First-principles data

[PBE] Pt2Si (Fm-3m, No. 225): formation energy = -0.70 eV per atom [lab value: Pt2Si (I4/mmm): formation enthalpy = -213.4 kJ/mol, or -0.73719 eV/atom]
[PBEsol] Sc2In2Al3N7 (R3m, No. 160), (0001)-plane biaxial strain: +3%, cell clamped out of plane: CBM effective mass = 0.53 m_e
[PBE] ScInN2 (R-3m, No. 166): average volume per atom = 12.3 Å3/atom
[PBE0@PBE] Mg3PSb (P3m1): theoretical Eg^dir = 1.994 eV
[LDA] lime (CaO) (remark: without LO-TO splitting): highest phonon wavenumber at q = 0 (without LO–TO splitting) = 294 cm^-1 [lab value: highest zone-centre phonon = 311 cm⁻¹]
[PBEsol] ScCu2InO4 (P-3m1, No. 164): average volume per atom = 13.1 Å3/atom
[PBE] Al3P2As (Imm2, No. 44), +0.8% (001) biaxial strain: theoretical Eg^dir = 1.627 eV
[rigid-ion Morse (force field)] Ba2TiSnO6 (Fm-3m, No. 225) (remark: doubtful): energy difference ΔE with respect to the Pmm2 ordered configuration = -6.858 meV atom⁻¹
[r²SCAN] matlockite-type BaFI (P4/nmm, No. 129): theoretical electronic band gap = 4.51 eV
[r²SCAN] Pb2TeSeO6 (Pm, No. 6): theoretical Eg^dir = 3.022 eV
[LDA] WSe2, sheet: CBM depth below vacuum = 3.67 eV
[PBEsol] TiSiO4 (P2, No. 3), uniaxially strained by +1.5% along [001]: a = 5.818 angstrom, unit-cell edge length b = 5.320 angstrom, lattice parameter c = 9.370 angstrom, ρ_calc = 2.404 g/cm^3, average nearest-neighbour interatomic distance = 1.675 angstrom, shortest O–X distance (X in the first shell) = 1.624 angstrom